1. CdGeN$_2$ (P3m1), at 3 GPa: PET-MAD-S 1.6 (machine-learned potential) mean atomic volume 13 Å^3/atom
2. AgAlAs2P2 (C2), at p = 1 GPa: PBEsol mean atomic volume 20 Å^3/atom
3. Ag$_2$CuAl intermetallic (Pmm2): r2SCAN mean atomic volume 15 Å^3/atom
4. Mo: PBE mean atomic volume 16 Å^3/atom [lab value: volume 15.57 Å³/atom (diffraction)]
5. MoN (P63/mmc), +1% biaxial strain in the (0001) plane: LDA mean atomic volume 10 Å^3/atom [lab value: unstrained MoN (P63mc): volume 10.01 Å³/atom (diffraction)]
6. SnSiO$_4$ (R$\bar{3}$m), at 8 GPa: r2SCAN mean atomic volume 21 Å^3/atom
7. Zn$_3$CdS$_2$Te$_2$ (Cmm2), +1% biaxial strain in the (010) plane: PBE+D3 mean atomic volume 26 Å^3/atom
8. cesium potassium iron arsenide (CsKFe$_4$As$_4$) (Cmmm), -1.5% uniaxial strain along [100]: PBE mean atomic volume 21 Å^3/atom